| formula | space group | system | method | remark | result | observed |
|---|---|---|---|---|---|---|
| Sc3Ni2Zn9 | Immm, #71 | (012) slab, without spin polarization | r2SCAN meta-GGA | - | surface energy 1.3 J/m² | - |
| wurtzite indium monophosphide | - | - | DD-RSH-CAM with spin-orbit coupling | - | calculated band gap 1.4 eV | InP (P63mc): band gap 1.42 eV (nanostructure, 300 K, photoluminescence) |
| Cd2Sn2SbP3 | C2, #5 | (20-1) slab | r2SCAN meta-GGA | may be polar | surface energy 0.7 J/m² | - |
| ScMg3Rh4 | R-3m | - | Meep, on r2SCAN | - | contrast of the mask's dense lines 94.0 %; mask's difference in best focus between two pitches 12.6 nm | - |
| Ca2LaRuO6 | Pc, #7 | (11-1) slab | r2SCAN meta-GGA | may be polar | surface energy 1.3 J/m² | - |
| Ag2SiP2 | I-42d, #122 | - | r2SCAN meta-GGA | - | magnetic moment 0.0 μB per atom | - |
| Gd2Ti2O5Te2 | I4/mmm | - | r2SCAN meta-GGA | - | shear modulus 30 GPa; Young's modulus 74 GPa | - |
| Y5Ni2Bi | I4/mcm, #140 | - | r2SCAN meta-GGA | - | bulk modulus 63 GPa | - |